How well do first-principles methods describe Ta2NiS5 (Cmcm)?

Highest zone-center phonon (calculated without LO-TO splitting): experiment: 392.6 cm⁻¹ (orthorhombic layered, single crystal, Raman spectroscopy); 393 cm⁻¹ (the highest Raman-active mode, by Raman scattering, on a single crystal) | calculated: PET-OMAD-S+D3(BJ) (machine-learned potential) 412.7 cm⁻¹; PBE+D3(BJ) 398.5 cm⁻¹
Band gap: experiment: 0.27 eV (optical gap, for direct transitions, at an unstated temperature, by infrared spectroscopy, on a single crystal); 0.3 eV (single crystal, 15 K, electronic Raman scattering) | calculated: r2SCAN+D3 0.00 eV; HSE06 hybrid DFT 0.43 eV; r2SCAN with its own U and V, on the r2SCAN+rVV10 structure 0.64 eV; HISS, on the r2SCAN+rVV10 structure 0.65 eV; GLLB-SC, on the r2SCAN+rVV10 structure 0.00 eV; BEEF-vdW 0.00 eV; DFT (PBEsol) 0.00 eV; vdW-DF-cx 0.00 eV; DFT (PBE) 0.00 eV; DFT-LDA 0.00 eV; PBE+D3(BJ) 0.00 eV; LAK 0.24 eV; r2SCAN meta-GGA 0.00 eV; PBEsol with ACBN0's U's, on the HSE06 structure 0.08 eV